Calculated properties

PBEsol+D3(BJ)+SOC run on KRbS4Sb2 (C2), (001) in-plane biaxial strain of +1.6% finished: calculated Eg^dir = 1.675 eV
r2SCANh run on AgS3ScSr (Cmcm), with the lattice vectors of SrScAgSe3 finished: calculated Eg^dir = 2.524 eV
HSE run on Cu2ZnSnSe4 (I-42m) finished: calculated Eg^dir = 0.621 eV [experiment: Cu2ZnSnSe4 (kesterite, I-4): band gap = 1.0 eV (approximate value)]
LDA run on GaIO6Pb (P312), (0001) in-plane biaxial strain of -0.5% finished: calculated Eg^dir = 2.133 eV
HSE run on C4HfSiTi2 (P3m1), under biaxial strain of +1.6% in the (0001) plane, other dimensions fixed finished: calculated Eg^dir = 1.674 eV
HSE run on K4SSe (P4/mmm) finished: calculated Eg^dir = 3.132 eV
HSE run on ClCsF6 (R-3m) finished: calculated Eg^dir = 4.741 eV
HSE run on MoSiGe (P3212) finished: calculated Eg^dir = 0.963 eV
HSE06+D3(BJ) run on GaIn3S2Se2 (R3m), pressure: 4.5 GPa finished: calculated Eg^dir = 1.694 eV
r²SCAN run on Ca3Ga2As4 (C2/c), on the lattice of Ca3Ga2P4 finished: calculated Eg^dir = 1.094 eV
r2SCAN-L run on CdZn3S4 (Amm2) finished: calculated Eg^dir = 1.895 eV [experiment: Cd0.25Zn0.75S (alloy, P63mc): band gap = 3.2 eV (film, optical absorption)]
DD-r2SCANH run on Al2CTe (I-42d) finished: calculated Eg^dir = 1.562 eV
GGA-PBEsol run on KMg2RbSb2 (P4mm) finished: calculated Eg^dir = 1.233 eV
TASK run on BeZn3S2Se2 (Cmm2), +1% biaxial strain in the (001) plane, other dimensions held finished: calculated Eg^dir = 3.683 eV
HSE06+D3(BJ) run on 3R-indium monoselenide, (0001) in-plane biaxial strain of -1% finished: calculated Eg^dir = 1.339 eV, energy difference ΔE with respect to the unstrained lattice = 1.659 meV atom⁻¹, mean biaxial stress (tension positive) = -0.980 GPa [experiment: unstrained InSe (rhombohedral, R3m): smallest direct gap = 1.35 eV]
r2SCAN+rVV10 run on S4SeTeY4 (C2/m) finished: calculated Eg^dir = 2.390 eV
r2SCAN-L run on MgHgSe2 (C2/m) finished: calculated Eg^dir = 1.363 eV
PBEsol0 run on FMgO4PSr (C2/c), with the lattice vectors of CaMgPO4F finished: calculated Eg^dir = 8.786 eV
r2SCAN0 run on Ga3In2N5 (I-4m2) finished: calculated Eg^dir = 2.541 eV [experiment: Ga3In2N5 (alloy, P63mc): band gap = 2.05 eV (film, optical transmission)]
HISS run on CdZn2S2Se (C222) finished: calculated Eg^dir = 2.396 eV
HSE run on CsKS (F-43m) finished: calculated Eg^dir = 3.414 eV
HISS run on Br2Pb2S (R-3m) finished: calculated Eg^dir = 2.299 eV
LDA run on chalcopyrite magnesium germanium phosphide, under biaxial strain of +2% in the (100) plane, other dimensions fixed finished: calculated Eg^dir = 1.381 eV [experiment: unstrained MgGeP2 (sphalerite, F-43m): band gap = 2.0 eV]
HSE run on Ag3Bi2FrRb2 (R-3m) finished: calculated Eg^dir = 1.707 eV